Simulation summary

Calculations on ZrCd3 (space group No. 221) with PBEsol yield a volume of 20.5 Å³/atom. Experimentally, ZrCd3 (P4/mmm) has a volume of 20.99 Å³/atom (diffraction).
Calculations on AlB3N2P2 (space group No. 25) with rVV10 yield a formation energy of 0.04 eV/atom.